{"compound": "Ga2GeSe", "space_group": "#122", "system": "at 4 GPa", "method": "HSE06 hybrid DFT", "lattice constant a [Å]": 5.636, "lattice constant c [Å]": 11.40, "density [g/cm³]": 5.340, "mean distance to the nearest neighbour [Å]": 2.420, "shortest distance from Se to its first shell of neighbours [Å]": 2.513, "longest distance from Se to its first shell of neighbours [Å]": 2.513}
{"compound": "In2GaAlP4", "space_group": "I-4", "method": "r2SCAN meta-GGA", "lattice constant a [Å]": 5.691, "lattice constant c [Å]": 11.30, "density [g/cm³]": 4.085, "mean distance to the nearest neighbour [Å]": 2.417, "mean distance from P to its 4 nearest neighbours [Å]": 2.462}
{"compound": "TeAsCl", "space_group": "#186", "method": "HSE06+D3", "lattice constant a [Å]": 3.871, "lattice constant c [Å]": 12.38, "density [g/cm³]": 4.922, "mean distance to the nearest neighbour [Å]": 2.744}
{"compound": "BaCaZn2Ge2", "space_group": "#164", "method": "r2SCAN meta-GGA", "lattice constant a [Å]": 4.347, "lattice constant c [Å]": 8.936, "density [g/cm³]": 5.148, "mean distance to the nearest neighbour [Å]": 2.786}
{"compound": "Ag3SeO4F", "space_group": "#215", "method": "r2SCAN meta-GGA", "lattice constant a [Å]": 5.101, "density [g/cm³]": 6.075, "mean distance to the nearest neighbour [Å]": 2.020}
{"compound": "Cd2Mg5Te7", "space_group": "#160", "method": "GGA-PBEsol", "lattice constant a [Å]": 4.568, "lattice constant c [Å]": 78.09, "density [g/cm³]": 4.376, "mean distance to the nearest neighbour [Å]": 2.791}
{"compound": "MgBeSe2", "space_group": "#122", "method": "r2SCAN meta-GGA", "lattice constant a [Å]": 5.640, "lattice constant c [Å]": 10.72, "density [g/cm³]": 3.725, "mean distance to the nearest neighbour [Å]": 2.336}
{"compound": "yttrium sulfide fluoride", "space_group": "#62", "system": "-3% biaxial strain in the (001) plane", "method": "r2SCAN meta-GGA", "lattice constant a [Å]": 11.10, "lattice constant b [Å]": 3.901, "lattice constant c [Å]": 5.415, "density [g/cm³]": 3.963, "mean distance to the nearest neighbour [Å]": 2.403, "shortest distance from S to its first shell of neighbours [Å]": 2.717, "lab value": "unstrained YSF (hexagonal β, P63/mmc): density 3.97 g/cm³ (X-ray density)"}
{"compound": "ScZrSnC", "space_group": "#186", "method": "r2SCAN meta-GGA", "lattice constant a [Å]": 3.374, "lattice constant c [Å]": 14.71, "density [g/cm³]": 6.112, "mean distance to the nearest neighbour [Å]": 2.505}
{"compound": "wurtzite aluminum antimonide", "space_group": "#186", "system": "-0.75% biaxial strain in the (0001) plane", "method": "r2SCAN meta-GGA", "lattice constant a [Å]": 4.327, "lattice constant c [Å]": 7.207, "density [g/cm³]": 4.228, "mean distance to the nearest neighbour [Å]": 2.662, "shortest distance from Sb to its first shell of neighbours [Å]": 2.662, "longest distance from Sb to its first shell of neighbours [Å]": 2.683, "lab value": "unstrained AlSb (sphalerite, F-43m): density 4.218 g/cm³"}
{"compound": "MgPtCuIn", "space_group": "#216", "method": "r2SCAN meta-GGA", "lattice constant a [Å]": 6.380, "density [g/cm³]": 10.17, "mean distance to the nearest neighbour [Å]": 2.763}
{"compound": "LiH3O2", "space_group": "#12", "method": "HSE06+D3", "lattice constant a [Å]": 7.272, "lattice constant b [Å]": 8.193, "lattice constant c [Å]": 3.113, "density [g/cm³]": 1.597, "mean distance to the nearest neighbour [Å]": 1.147, "β of the conventional cell [°]": 109.8, "lab value": "a = 7.37, b = 8.26, c = 3.19 Å (diffraction, on the paper's own axes), density 1510 kg/m³ (monoclinic, 298 K)"}
{"compound": "3R-MoTe2", "space_group": "R3m", "system": "+3% biaxial strain in the (0001) plane", "method": "r²SCAN+rVV10", "lattice constant a [Å]": 3.657, "lattice constant c [Å]": 20.90, "density [g/cm³]": 7.228, "mean distance to the nearest neighbour [Å]": 2.747, "shortest distance from Mo to its first shell of neighbours [Å]": 2.746, "longest distance from Mo to its first shell of neighbours [Å]": 2.748, "lab value": "unstrained MoTe2 (hexagonal, P63/mmc): density 7.7 g/cm³ (298 K)"}
{"compound": "BaCu2GeSe4", "space_group": "#23", "system": "-0.75% biaxial strain in the (001) plane", "method": "r2SCAN meta-GGA", "lattice constant a [Å]": 6.479, "lattice constant b [Å]": 7.609, "lattice constant c [Å]": 8.416, "density [g/cm³]": 5.227, "mean distance to the nearest neighbour [Å]": 2.444, "shortest distance from Ge to its first shell of neighbours [Å]": 2.376, "lab value": "unstrained BaCu2GeSe4 (trigonal, P31): density 5.451 g/cm³ (from X-ray cell)"}
{"compound": "TaVTi4Ga2", "space_group": "I4/mmm", "system": "+2% biaxial strain in the (001) plane", "method": "r2SCAN meta-GGA", "lattice constant a [Å]": 6.100, "lattice constant c [Å]": 6.971, "density [g/cm³]": 7.206, "mean distance to the nearest neighbour [Å]": 2.773, "shortest distance from Ga to its first shell of neighbours [Å]": 2.773, "longest distance from Ga to its first shell of neighbours [Å]": 3.050}
{"compound": "BeZnSeTe", "space_group": "R3m", "system": "+4.5% uniaxial strain along [1-100]", "method": "r2SCAN meta-GGA", "lattice constant a [Å]": 4.133, "lattice constant c [Å]": 19.40, "density [g/cm³]": 5.023, "mean distance to the nearest neighbour [Å]": 2.348, "shortest distance from Se to its first shell of neighbours [Å]": 2.221, "longest distance from Se to its first shell of neighbours [Å]": 2.508}